Simulation summary

Mg₂CdSe₃ in Cc, No. 9
functional: r2SCAN+rVV10
calculated lowest direct bandgap: 2.45 eV

Mg₂Cd₂Te₃S in C2, No. 5
functional: DFT-HSE06
calculated lowest direct bandgap: 2.32 eV
calculated SOC-corrected band gap: 2.12 eV

Ti8O13 in R-3
functional: DFT-HSE06
calculated lowest direct bandgap: 0.63 eV

2H-BaNiO₃
functional: r2SCAN+U+rVV10
calculated lowest direct bandgap: 1.99 eV

ZnBeSi₂N₄ in Pc, No. 7
functional: DFT-HSE06
calculated lowest direct bandgap: 6.15 eV
density: 4.17 g/cm3
energy above the convex hull of competing phases: 34 meV/atom

PbSnTe₂ in P4/mmm, No. 123
functional: DFT-HSE06
calculated lowest direct bandgap: 0.28 eV

Cd₂V₂O₇ in Fd-3m, No. 227
functional: DFT-HSE06
calculated lowest direct bandgap: 2.73 eV
calculated SOC-corrected band gap: 2.40 eV

Pb₃TeO₆ in C2/m, No. 12
functional: DFT-HSE06
calculated lowest direct bandgap: 3.11 eV

BePbP₂ in I-42d, No. 122
functional: DFT-r2SCAN
calculated lowest direct bandgap: 0.47 eV

wurtzite-derived Zn₃WN₄
functional: r2SCANh
calculated lowest direct bandgap: 3.97 eV
calculated SOC-corrected band gap: 3.76 eV
density: 7.45 g/cm3
energy above the convex hull of competing phases: -186 meV/atom
experimental value: band gap 4.0 eV (powder, diffuse reflectance)

InAl2N3 in Cmc21
functional: HSE06+D3
calculated lowest direct bandgap: 3.71 eV
calculated SOC-corrected band gap: 3.71 eV
density: 5.06 g/cm3
energy above the convex hull of competing phases: 7 meV/atom

NaGe₂N₃ in Cmc2₁, No. 36
functional: HSE06+D3
calculated lowest direct bandgap: 4.38 eV
calculated SOC-corrected band gap: 4.28 eV
density: 4.91 g/cm3

ZnAl₂S₄ in I-4, No. 82
functional: DFT-HSE06
calculated lowest direct bandgap: 4.34 eV

orthorhombic perovskite ErAlO₃
functional: DFT-HSE06
remark: 4f levels left out
calculated lowest direct bandgap: 7.81 eV

NaOCN in R3m
functional: DFT-r2SCAN
calculated lowest direct bandgap: 5.17 eV

CuAsSe in Pnma, No. 62
functional: DFT-HSE06
calculated lowest direct bandgap: 0.23 eV
calculated SOC-corrected band gap: 0.09 eV

AlSiCN in P3m1
functional: DFT-HSE06
calculated lowest direct bandgap: 1.50 eV
density: 3.18 g/cm3
energy above the convex hull of competing phases: 503 meV/atom

La₃AlO₆ in Cmc2₁, No. 36
functional: DFT-HSE06
calculated lowest direct bandgap: 5.85 eV
calculated SOC-corrected band gap: 5.79 eV

scheelite-type AgTcO4 in I41/a
functional: DFT-HSE06
calculated lowest direct bandgap: 2.76 eV
calculated SOC-corrected band gap: 2.50 eV

wolframite-type MnMoO₄ in P2/c, No. 13
functional: DFT-HSE06
calculated lowest direct bandgap: 2.24 eV
calculated SOC-corrected band gap: 2.15 eV

SnSb₂Te₄ in R-3m, No. 166
functional: r2SCAN+rVV10
calculated lowest direct bandgap: 0.38 eV

Zn₂TaN₃ in Cmc2₁, No. 36
functional: DFT-HSE06
calculated lowest direct bandgap: 3.67 eV
density: 7.71 g/cm3
energy above the convex hull of competing phases: -66 meV/atom

CdZn₂Te₃ in Cc, No. 9
functional: DFT-HSE06
calculated lowest direct bandgap: 2.00 eV

K2Mo2O7 in P-1
functional: DFT-HSE06
calculated lowest direct bandgap: 4.78 eV

Ca₂Si₅N₈ in Cc, No. 9
functional: DFT-HSE06
calculated lowest direct bandgap: 4.90 eV

AgBiOTe in P4/nmm
functional: DFT-HSE06
calculated lowest direct bandgap: 1.04 eV
calculated SOC-corrected band gap: 0.43 eV

ordered Ga₀.₅Al₀.₅N in P3m1, No. 156
functional: DFT-HSE06
calculated lowest direct bandgap: 4.21 eV

Cu₂CdSnTe₃S in Cm, No. 8
functional: DFT-HSE06
calculated lowest direct bandgap: 0.73 eV
calculated SOC-corrected band gap: 0.59 eV

wurtzite-derived Zn₃MoN₄
functional: DFT-HSE06
calculated lowest direct bandgap: 3.56 eV
calculated SOC-corrected band gap: 3.28 eV

tetragonal SrHfO3 in I4/mcm
functional: DFT-HSE06
calculated lowest direct bandgap: 5.81 eV
calculated SOC-corrected band gap: 5.65 eV
experimental value: SrHfO3 (Pnma): band gap 6.1 eV (film, spectroscopic ellipsometry); SrHfO3 (cubic perovskite, Pm-3m): band gap 6.1 eV

Cd₂TeBr₃ in P2₁/c, No. 14
functional: DFT-HSE06
calculated lowest direct bandgap: 3.09 eV

Cs₂TaNiS₄ in C2/c, No. 15
functional: DFT-HSE06
calculated lowest direct bandgap: 2.58 eV
calculated SOC-corrected band gap: 2.57 eV